Formula & Space group & Case & Theory & Remark & Result & experiment \\
\hline
tantalum indium sulfide TaInS$_2$ & P6$_3$/mmc, No. 194 & - & HSE06 hybrid DFT & - & calculated bandgap 0.0 eV & - \\
Al$_5$P$_2$As$_3$ & Imm2, No. 44 & lattice fixed to that of Ga$_5$P$_2$As$_3$ & r2SCAN meta-GGA & - & ⟨d$_{NN}$⟩ 2.397 Å; average of the 4 shortest interatomic distances from the Al site 2.417 Å & - \\
BAlNAs & Pmc2$_1$, No. 26 & - & HSE06@PBE & - & calculated bandgap 0.7 eV & - \\
magnesium cadmium zinc oxide MgCdZnO$_3$ & P3m1, No. 156 & +1% isotropic strain within the (11$\bar{2}$0) plane & DFT-LDA & - & harmonic mean of the directional hole effective masses 1.125 mₑ; elastic strain energy 1.920 meV per atom; ⟨σ$_∥$⟩ (tension positive) 2.896 GPa & - \\
hafnium tantalum niobium silicide HfTaNbSi$_6$ & P2, No. 3 & - & MACE-MPA-0 (machine-learned potential) & - & enthalpy of formation -0.5 eV per atom & - \\
InGaBSb$_3$ & Cm, No. 8 & - & MACE-MPA-0 (machine-learned potential) & - & enthalpy of formation 0.2 eV per atom & - \\
PbSiC2 & P3m1 & -3% biaxial strain in the (0001) plane & GGA-PBE & - & calculated bandgap 0.3 eV & - \\
In$_2$GaNAs$_2$ & P3m1, No. 156 & - & GGA-PBE & doubtful: the cell is unstable against strain in DFT & single-crystal elastic constant C11 -13.07 GPa; single-crystal elastic constant C12 129.6 GPa; single-crystal elastic constant C13 39.51 GPa; single-crystal elastic constant C33 127.7 GPa; single-crystal elastic constant C44 19.64 GPa & - \\
cobalt titanium germanide Co$_4$TiGe & P$\bar{6}$m2, No. 187 & - & MACE-MPA-0 (machine-learned potential) & - & shear modulus (VRH average) 48.90 GPa; VRH-averaged elastic modulus E 135.6 GPa; single-crystal elastic constant C11 302.9 GPa; single-crystal elastic constant C12 170.6 GPa; single-crystal elastic constant C13 121.6 GPa; single-crystal elastic constant C33 355.7 GPa & - \\
cobalt nickel silicide CoNiSi$_2$ & Pmn2$_1$, No. 31 & +3.38% shear, axes [001] and [010] & GGA-PBE & - & near-Fermi-level density of states (DOS, window half-width ≈ 0.2 eV) 0.325 states/eV per atom & - \\
magnesium iron oxide MgFeO$_2$ & R$\bar{3}$m, No. 166 & +3% [1$\bar{1}$00] uniaxial strain & GGA-PBE & - & atomic volume 10 Å³/atom & - \\
ReAsF & P$\bar{6}$m2, No. 187 & P = 1.5 GPa & DFT-LDA & - & near-Fermi-level density of states (DOS, window half-width ≈ 0.2 eV) 0.655 states/eV per atom & - \\
H3AlO3 & P212121 & -2% biaxial strain in the (001) plane & SCAN & - & calculated bandgap 6.6 eV & - \\
Al$_2$PAs & R3m, No. 160 & - & PET-MAD-S 1.6 (machine-learned potential) & - & enthalpy of formation -0.7 eV per atom & - \\
niobium titanium oxide NbTi$_3$O$_8$ & P2/m, No. 10 & - & r2SCAN meta-GGA & - & crystallographic density D$_x$ 4.673 g/cm³; ⟨d$_{NN}$⟩ 1.971 Å; a-axis length 4.666 Å; lattice parameter b 2.973 Å; lattice parameter c 9.337 Å; lattice angle β of the conventional cell 90.53 ° & - \\
cubic ZnTe & - & +3% [110] uniaxial strain & GW (G0W0 from PBE) & - & calculated E$_g$ (direct) 1.587 eV & unstrained ZnTe (sphalerite, F-43m): band gap 2.25 eV (at Γ) \\
Ti$_2$N$_2$O & Cc, No. 9 & -2.4% isotropic strain within the (001) plane & GGA-PBE & doubtful & electron effective mass 1.64 mₑ & - \\
calcium aluminum hafnium oxide CaAl$_2$HfO$_6$ & R32, No. 155 & P = 7.5 GPa & r2SCAN meta-GGA & - & atomic volume 9 Å³/atom & - \\
WTi2ZrN4 & P2/m & - & GGA-PBEsol & - & near-Fermi-level density of states (DOS, window half-width ≈ 0.2 eV) 0.418 states/eV per atom & - \\
lanthanum yttrium aluminum oxide La$_2$YAlO$_6$ & P4/mmm, No. 123 & - & GGA-PBE & - & lowest optical-branch frequency at the BZ center (negative for an imaginary mode) -266.4 cm-1 & - \\
indium gallium aluminum phosphide InGaAlP$_3$ & Cm, No. 8 & - & GW (G0W0 from PBE) & - & calculated E$_g$ (direct) 2.230 eV & - \\
HfZr2VN4 & Pmm2 & spins alternating (010) planes & GGA-PBE & - & near-Fermi-level density of states (DOS, window half-width ≈ 0.4 eV) 0.406 states/eV per atom; max. atomic spin moment m$_s$ 1.624 μ_B; energy relative to the ferromagnetically initialized configuration -7.03 meV per V atom & - \\
InAlPAs & Pmm2, No. 25 & -1.2% isotropic strain within the (001) plane & GGA-PBE & - & calculated E$_g$ (direct) 0.901 eV & - \\
cadmium magnesium sulfide CdMg$_3$S$_4$ & P3m1, No. 156 & - & GGA-PBE & - & calculated E$_g$ (direct) 2.234 eV & - \\
CaSrNF & R3m, No. 160 & -0.5% isotropic strain within the (0001) plane & HSE06@PBE & - & calculated bandgap 3.0 eV & - \\
zirconium tungsten nitride ZrWN$_2$ & P$\bar{6}$m2, No. 187 & - & GGA-PBEsol & - & near-Fermi-level density of states (DOS, window half-width ≈ 0.2 eV) 0.161 states/eV per atom; average electron speed at the Fermi level 2.949 10⁵ m/s & - \\
Na3BiO4 & I-42m & - & PET-OMat-S (machine-learned potential) & - & bulk modulus B 40 GPa & - \\
CoCu$_5$Sn$_6$ intermetallic & R$\bar{3}$, No. 148 & +3% (0001) biaxial strain, out-of-plane dimension fixed & AM05 & - & calculated bandgap 0.0 eV & - \\
Co & Fm-3m & - & vdW-DF-cx & - & near-Fermi-level density of states (DOS, window half-width ≈ 0.2 eV) 1.157 states/eV per atom; average electron speed at the Fermi level 3.695 10⁵ m/s; spin polarization around the Fermi energy -74.01 %; shear modulus (VRH average) 112.0 GPa; VRH-averaged elastic modulus E 289.4 GPa; single-crystal elastic constant C11 319.3 GPa & Young's modulus 199.7 GPa (β (fcc), 298 K), C11 225 GPa (298 K); Co (P63/mmc): shear modulus 76.3 GPa \\
gallium aluminum nitride GaAl$_3$N$_4$ & P3m1, No. 156 & -0.5% isotropic strain within the (0001) plane & GLLB-SC & - & calculated E$_g$ (direct) 5.293 eV & Al0.75Ga0.25N (alloy, wurtzite, P63mc): band gap 5.25 eV (film, 300 K, deep-UV photoluminescence) \\
B$_2$AsSb & P$\bar{4}$m2, No. 115 & - & SCAN & - & atomic volume 16 Å³/atom & - \\
Ca$_2$MgH$_4$P$_2$O$_{10}$ & P$\bar{1}$, No. 2 & -2% isotropic strain within the (001) plane & vdW-DF-C09 & - & electron effective mass 0.48 mₑ & - \\